Simulation summary

Task: estimate the r²SCAN result for PtCu3 (space group Pm-3m) (+1.5% biaxial strain in the (111) plane) (remark: without LO-TO splitting).
Answer: highest zone-center phonon 230 cm-1

Q: What does PBEsol give for TaNbGe (space group P3m1, No. 156)?
A: The resistivity times mean free path, ρλ (mean over directions) is 13.79 10⁻¹⁶ Ω m², the resistivity times mean free path, ρλ (in the basal plane) is 13.38 10⁻¹⁶ Ω m², the resistivity times mean free path, ρλ (along c) is 14.70 10⁻¹⁶ Ω m², the Poisson's ratio (Hill average) is 0.394, the longitudinal speed of sound in a polycrystal is 4.509 km/s and the transverse speed of sound in a polycrystal is 1.887 km/s.

Q: What does PBE give for ScTaO₄ (space group I-4m2, No. 119) (on the lattice of YTaO4)?
A: The hole mass (harmonic mean over directions) is 4.394 m_e.

Task: estimate the PBE0@PBE result for zinc-blende ZnTe.
Answer: calculated smallest direct gap 2.919 eV
In the lab, it shows a band gap of 2.26 eV (cubic, 300 K).

Task: estimate the PBEsol result for NiB (space group Pnma, No. 62) (remark: without LO-TO splitting).
Answer: highest zone-center phonon 790 cm-1

Q: What does r²SCAN give for PdAuSiSb (space group P3m1, No. 156) (remark: without LO-TO splitting)?
A: The highest zone-center phonon is 201 cm-1.

Task: estimate the r²SCAN result for AlB2-type YB₂.
Answer: resistivity times mean free path, ρλ (in the basal plane) 11.20 10⁻¹⁶ Ω m² and resistivity times mean free path, ρλ (along c) 14.95 10⁻¹⁶ Ω m²

Task: estimate the PBEsol result for 3R-CuAlO₂.
Answer: calculated band gap 1.93 eV

Task: estimate the GW (G₀W₀@PBE) result for alpha-MgH₂ (space group P4₂/mnm, No. 136).
Answer: calculated smallest direct gap 6.719 eV

Task: estimate the PBEsol result for rock-salt KBr (space group Fm-3m, No. 225).
Answer: calculated band gap 4.36 eV
In experiments on KBr (Fm-3m), the band gap is 7.4 eV.

Task: estimate the PBEsol result for CuAu-ordered Ga₂PAs (space group P-4m2, No. 115).
Answer: lattice constant a 3.922 Å, lattice constant c 5.549 Å, density 4.773 g/cm³, mean distance to the nearest neighbour 2.388 Å, shortest distance from As to its first shell of neighbours 2.432 Å and longest distance from As to its first shell of neighbours 2.432 Å

Task: estimate the PBE+rVV10L result for AlBNAs (space group R3m, No. 160).
Answer: bulk modulus 147 GPa

Task: estimate the r²SCAN result for Pt₇Sb (space group Fm-3m, No. 225) (remark: doubtful).
Answer: electron-phonon coupling constant λ 0.697

Q: What does PBEsol give for antifluorite Li2Se (space group Fm-3m)?
A: The lattice constant a is 5.938 Å, the density is 2.946 g/cm³, the mean distance to the nearest neighbour is 2.571 Å, the shortest distance from Li to its first shell of neighbours is 2.571 Å and the longest distance from Li to its first shell of neighbours is 2.571 Å.
Measurements on it find a = 6.002 Å (antifluorite) and a density of 2.83 g/cm³ (fluorite, X-ray).

Task: estimate the PBEsol result for In₂GaAs₃ (space group I-4m2, No. 119).
Answer: shear modulus (Hill average) 30.04 GPa, Young's modulus (Hill average) 77.10 GPa, elastic constant C11 104.3 GPa, elastic constant C12 26.80 GPa, elastic constant C13 45.95 GPa and elastic constant C33 87.37 GPa

Task: estimate the PBEsol result for NiAgCu₂ (space group I4/mmm, No. 139).
Answer: resistivity times mean free path, ρλ (in the basal plane) 10.08 10⁻¹⁶ Ω m², resistivity times mean free path, ρλ (along c) 7.810 10⁻¹⁶ Ω m², Poisson's ratio (Hill average) 0.357, longitudinal speed of sound in a polycrystal 4.898 km/s, transverse speed of sound in a polycrystal 2.309 km/s and elastic Debye temperature 334.4 K